{"compound": "C4H18Cl3GdN6O8", "space_group": "C2/c", "method": "r²SCAN+rVV10", "calculated least direct gap [eV]": 4.84}
{"compound": "F4MgNi", "space_group": "I4_1md", "method": "HSE06", "calculated least direct gap [eV]": 6.36}
{"compound": "C13H13NO6", "space_group": "P-1", "method": "HSE06", "calculated least direct gap [eV]": 3.03, "calculated band gap with spin-orbit coupling [eV]": 2.96}
{"compound": "Pa2Se7U2", "space_group": "Imm2", "method": "HSE06", "calculated least direct gap [eV]": 0.27}
{"compound": "IrO3Tl", "space_group": "R-3", "method": "HSE06", "calculated least direct gap [eV]": 0.75}
{"compound": "MnS6Ti2Tl2", "space_group": "C2/m", "method": "HSE06", "calculated least direct gap [eV]": 1.34, "calculated band gap with spin-orbit coupling [eV]": 1.12}
{"compound": "Ce(H2PO2)3·H2O", "space_group": "P-1", "method": "HSE06", "calculated least direct gap [eV]": 4.58}
{"compound": "Al2TeS4", "space_group": "I4/m", "method": "r²SCAN", "calculated least direct gap [eV]": 2.32, "calculated band gap with spin-orbit coupling [eV]": 1.93}
{"compound": "AgCrIrO6", "space_group": "P-31c", "method": "HSE06", "calculated least direct gap [eV]": 0.23}
{"compound": "C17H11Cl2CuN3", "space_group": "P-1", "method": "HSE06", "calculated least direct gap [eV]": 3.01}
{"compound": "tetragonal perovskite CrO3Sr", "method": "HSE06", "calculated least direct gap [eV]": 0.38}
{"compound": "double perovskite CaMnO6Ti2", "space_group": "P4_2mc", "method": "HSE06", "calculated least direct gap [eV]": 2.83}
{"compound": "CsGeNO", "space_group": "Pca2_1", "method": "HSE06", "calculated least direct gap [eV]": 4.22, "calculated band gap with spin-orbit coupling [eV]": 4.19}
{"compound": "Br2I2In2Sn", "space_group": "C2/m", "method": "HSE06", "calculated least direct gap [eV]": 1.75, "calculated band gap with spin-orbit coupling [eV]": 1.63, "calculated least direct gap with spin-orbit coupling [eV]": 1.67}
{"compound": "Cl6In2NpTl", "space_group": "C2/m", "method": "HSE06", "calculated least direct gap [eV]": 2.91}
{"compound": "S2Zr", "space_group": "P6_3mc", "method": "HSE06", "calculated least direct gap [eV]": 2.42, "calculated band gap with spin-orbit coupling [eV]": 1.77, "experiment": "S2Zr (phase not stated): band gap = 1.7 eV (bulk)"}
{"compound": "CrSe6Tl2Zr2", "space_group": "C2/m", "method": "HSE06", "calculated least direct gap [eV]": 0.96, "calculated band gap with spin-orbit coupling [eV]": 0.75}
{"compound": "Br4Cs2I2Mn", "space_group": "I4/mmm", "method": "HSE06", "calculated least direct gap [eV]": 0.94}
{"compound": "Rb2Sn2(NH3)", "space_group": "P21/c", "method": "HSE06", "calculated least direct gap [eV]": 1.73, "calculated band gap with spin-orbit coupling [eV]": 1.67, "calculated least direct gap with spin-orbit coupling [eV]": 1.69}
{"compound": "SrCuScS3", "space_group": "C2/m", "method": "HSE06", "calculated least direct gap [eV]": 1.45, "calculated band gap with spin-orbit coupling [eV]": 1.37, "experiment": "SrCuScS3 (Cmcm): band gap = 2.24 eV (powder, diffuse reflectance)"}
{"compound": "F4Fe3O2", "space_group": "Pm", "method": "HSE06", "calculated least direct gap [eV]": 1.89}
{"compound": "MoNiO4", "space_group": "Cmcm", "method": "HSE06", "calculated least direct gap [eV]": 4.76, "experiment": "MoNiO4 (C2/m): smallest direct gap = 2.99 eV (single crystal, 295 K, optical absorption)"}
{"compound": "C6CoN6Y", "space_group": "P6_3/mmc", "method": "r²SCAN", "calculated least direct gap [eV]": 4.86}
{"compound": "Gd3O4Cl", "space_group": "Cmcm", "method": "HSE06", "calculated least direct gap [eV]": 5.44}